Simulation summary

| formula | symmetry | system | functional | remark | result | observed |
|---|---|---|---|---|---|---|
| Sr2Mg3As2O2 | No. 139 | - | MACE-MPA-0 (machine-learned potential) | - | min. optical phonon freq. at Γ (imag. as negative) 87.17 cm^-1 | - |
| Fe3NiB2 | Cmcm | +2% biaxial strain in the (001) plane, other dimensions held | DFT (r2SCAN) | - | electronic density of states near the Fermi level (within about 0.4 eV) 0.494 states/eV per atom; near-EF spin polarization -43.63 %; maximum atom-resolved spin moment 2.615 Bohr magnetons; elastic strain energy 12.04 meV atom⁻¹; ⟨σ∥⟩ (tension positive) 10.12 GPa | - |
| TaCrMoC3 | No. 156 | +2% biaxial strain in the (0001) plane, other dimensions held | DFT (PBE) | - | calculated band gap 0.00 eV | - |
| Pb2SSe | P4/mmm | - | DFT (PBEsol) | - | formation energy from the elements -0.53 eV per atom | - |
| PtCoO2 | No. 166 | - | PET-OMAD-S (machine-learned potential) | - | cell volume per atom 10.1 Å3/atom | - |
| ordered Mg0.2Zn0.8Se | No. 160 | - | SevenNet-l3i5 (machine-learned potential) | - | formation energy from the elements -0.82 eV per atom | - |
| Zn4As2S | No. 123 | - | optB88-vdW | - | calculated band gap 0.00 eV | - |
| ordered Hf0.5Ti0.5GeO4 | No. 12 | - | WC | doubtful: it includes the strain energy of another functional's geometry | formation energy from the elements -2.48 eV per atom | - |
| Ga2S2Se | No. 164 | at 1 GPa | PBE+D3(BJ) | - | unit cell dimension a 3.670 angstrom; c-axis length 9.469 angstrom; density ρ 4.247 g/cc; longest Ga bond length in the first coordination shell 2.355 angstrom; relative volume variation -2.538 % | - |
| SrMgS2 | No. 123 | - | AM05 | - | Debye temperature derived from elastic moduli 401.6 K | - |
| Ti2AlCu | No. 123 | - | DFT (PBEsol) | - | electronic density of states near the Fermi level (within about 0.2 eV) 0.854 states/eV per atom; average Fermi velocity 2.765 10⁵ m/s | - |
| WSeTe | No. 160 | - | PBE+D3(BJ) | - | cell volume per atom 22.1 Å3/atom | - |
| CeCo2SnGe | No. 107 | - | PET-OMat-S (machine-learned potential) | - | formation energy from the elements -0.41 eV per atom | - |
| RuCuAl4 | No. 97 | +1% uniaxial strain along [110] | DFT (PBE) | - | electronic density of states near the Fermi level (within about 0.2 eV) 0.512 states/eV per atom; elastic strain energy 0.689 meV atom⁻¹; applied uniaxial stress (σ > 0 for tension) 1.490 GPa | - |
| SrC2N2S2 | No. 15 | - | DFT (PBEsol) | - | cell volume per atom 18.5 Å3/atom | volume 19.12 Å³/atom (diffraction) |
| CuHfN2 | No. 156 | -4.5% uniaxial strain along [0001] | DFT (LDA) | - | cell volume per atom 10.9 Å3/atom | - |